Cd4SeS3 [P-43m] was studied in revPBE+D3(BJ), where its atomic volume equals 25.5 Å3/atom.
Within r²SCAN, a sheet of InS (+2.4% uniaxial strain along a shortest lattice vector) is found to have a VBM depth below vacuum of 6.61 eV.
Within LDA, ScGa2AlO6 [R3] (-1.5% biaxial strain in the (0001) plane) is found to have a calculated direct band gap of 4.597 eV.
Within GGA-PBE, cubic Re$_{24}$Ni$_4$Al [I$\bar{4}$3m] is found to have a largest local magnetic moment (spin contribution) of 0.000 Bohr magnetons.
Within r²SCAN, cubic La$_2$O$_3$ (ε$_{biax}$ = +2.4% in the (111) plane, all other strains zero) is found to have an average nearest-neighbor distance of 2.452 angstrom, a min. La–1NN distance of 2.434 angstrom and a maximum first-shell bond length around lanthanum of 2.527 angstrom.
Within GGA-PBE, trigonal CdZn$_2$Se$_3$ [P3m1] is found to have a hole eff. mass (directional harmonic avg.) of 0.252 m0.
Heusler MnNi$_2$Sn (ε = +2% along [110], all other strain components zero) was studied in GGA-PBEsol, where its magnetic moment equals 1.00 μB per atom. Experimentally, unstrained MnNi2Sn (Fm-3m) has a saturation moment per atom of 1.002 μB (low-temperature magnetization).
Within r²SCAN, orthorhombic AgCu$_5$Sn$_2$ [Pmm2] (ε$_{biax}$ = +1.6% in the (001) plane, all other strains zero) (remark: doubtful: the k-mesh, or the interpolation on it, may be too coarse) is found to have a strain energy E$_s$ of 5.808 meV/atom.
monoclinic PtPd$_2$NiSi$_4$ [Pm] (uniaxial strain ∥ [100]: +1%) was studied in GGA-PBEsol, where its maximum first-shell bond length around palladium equals 2.864 angstrom and its mean lateral strain ε$_{lat}$ equals -0.327 %.
InBN2 [P3m1] was studied in GGA-PBEsol, where its hole eff. mass (directional harmonic avg.) equals 0.383 m0.
Within PET-OMAD-S (machine-learned potential), cubic BiSb [Fm$\bar{3}$m] is found to have a shear modulus (VRH average) of 24.07 GPa, a Young's modulus (Voigt–Reuss–Hill average) of 62.07 GPa and a total-energy difference E − E_R3m of 25.40 meV/atom.
tetragonal NaGa$_4$ [I4/mmm] was studied in MACE-MPA-0 (machine-learned potential), where its lowest optical phonon frequency at Γ (imaginary shown as negative) equals 36.52 cm-1.